{"compound": "Na2PtH4", "space_group": "I4/mmm", "system": "+3% biaxial strain in the (100) plane", "method": "DFT-LDA", "average electron effective mass [m_0]": 0.51}
{"compound": "antimony", "space_group": "P6_3/mmc", "method": "PBE+D3(BJ)", "volume per atom [Å³ per atom]": 28.6, "lab value": "volume = 25.11 Å³/atom (diffraction)"}
{"compound": "CaMgZn4As4", "space_group": "P2/m", "system": "+1.5% shear strain between [100] and [010]", "method": "DFT (PBEsol)", "E(ε) − E(0) [meV per atom]": 0.308, "shear stress [GPa]": 0.339}
{"compound": "CdMnTe2", "space_group": "Pmmm", "method": "TPSS", "remark": "doubtful", "average DOS within approximately ±0.4 eV of the Fermi level [states/eV per atom]": 0.185}
{"compound": "Li4Fe4As3Bi", "space_group": "P4mm", "method": "MACE-MPA-0 (machine-learned potential)", "elastic tensor component C44 [GPa]": 22.99}
{"compound": "BaSrHf2O6", "space_group": "Fm-3m", "system": "-0.5% biaxial strain in the (111) plane", "method": "HSE06@PBE", "theoretical energy gap [eV]": 5.37}
{"compound": "CaMgCd2Cl8", "space_group": "P2/m", "system": "+2.25% shear strain between [010] and [100]", "method": "PBEsol+D3(BJ)", "average electron effective mass [m_0]": 0.45}
{"compound": "YNiFeO4", "space_group": "P-1", "method": "PBE+U", "net magnetization [μB/atom]": 0.00}